DFT results

According to B3LYP, antimonselite (diantimony triselenide) has a volume of 35.1 Å³ per atom. As measured, it has a volume of 27.09 Å³/atom (diffraction).
At the MS2 level, wurtzite cuprous hydride shows a volume of 7.8 Å³ per atom. In the lab, CuH (P63mc) shows a volume of 8.36 Å³/atom (diffraction).